## Li6PO5I (F-43m, No. 216), +3% biaxial strain parallel to (001), zero out-of-plane strain
MS0 results
remark: doubtful
hole mass (harmonic mean over directions): 3.555 m_e

## MnRh2S4 (Fd-3m, No. 227)
PBEsol+DMFT results
largest lasting moment of a d shell in the paramagnet: 4.685 μB
largest instantaneous moment of a d shell: 4.723 μB

## TaNbRe4Mo2 (P-4m2, No. 115)
PET-OMat-S (machine-learned potential) results
lowest optical phonon at the zone centre (negative if imaginary): 58.59 cm⁻¹

## Ba2PtNi3 (R-3m)
MACE-MPA-0 (machine-learned potential) results
shear modulus (Hill average): 21.68 GPa
Young's modulus (Hill average): 58.98 GPa
elastic constant C11: 96.13 GPa
elastic constant C12: 48.52 GPa
elastic constant C13: 56.89 GPa
elastic constant C33: 123.4 GPa

## NaFeCr2O8 (C2/m)
HLE17 results
net magnetic moment: 0.42 μB per atom

## Mg2BeCd3Te6 (P3m1, No. 156), -1.5% biaxial strain parallel to (0001), zero out-of-plane strain
HSE06 results
mean electron effective mass: 0.15 electron masses

## TaMo2W3Al2 (C2)
PET-OMat-S (machine-learned potential) results
remark: without LO-TO splitting
highest zone-center phonon frequency: 345 cm⁻¹

## MgSiAsP (C2, No. 5), chemically ordered, I212121
PBEsol results
theoretical band gap: 1.08 eV

## TiMnIr6 (P-6m2, No. 187)
PBEsol results
lowest optical phonon at the zone centre (negative if imaginary): 91.02 cm⁻¹

## C7H9NO6S (P-1), at 1 GPa
rVV10 results
theoretical smallest direct gap: 3.137 eV

## hexagonal C40 TiSi2, +2% (10-10) biaxial strain
r²SCAN results
lattice constant c: 6.693 Å
density: 3.979 g/cm³
mean distance to the nearest neighbour: 2.606 Å
shortest distance from Si to its first shell of neighbours: 2.594 Å
longest distance from Si to its first shell of neighbours: 2.811 Å
strain normal to the (10-10) plane: -0.489 %
measured: TiSi2 (P6422): a = 4.71, c = 6.53 Å (film, convergent-beam electron diffraction with pattern matching); unstrained TiSi2 (orthorhombic, Fddd): density 4.15 g/cm³ (theoretical density)

## K2AgRhCl6 (Fm-3m)
OFR2 results
mean electron effective mass: 0.44 electron masses

## TaMoAsBi (Imm2, No. 44)
PBEsol results
volume: 20.5 Å³ per atom

## Ba2FeTaO6 (P4/mmm, No. 123), +1.6% (001) biaxial strain
BLYP results
remark: not the ground state
net magnetic moment: 0.44 μB per atom

## NbWMn4 (P-3m1), +2% biaxial strain in the (0001) plane
PBEsol results
energy relative to the unstrained cell: 14.33 meV/atom
mean in-plane stress, positive in tension: 9.164 GPa

## Co3Ge (Pm-3m, No. 221)
PET-OMat-S (machine-learned potential) results
shear modulus (Hill average): 51.98 GPa
Young's modulus (Hill average): 141.4 GPa
elastic constant C11: 197.3 GPa
elastic constant C12: 154.3 GPa
elastic constant C44: 92.46 GPa
Poisson's ratio (Hill average): 0.360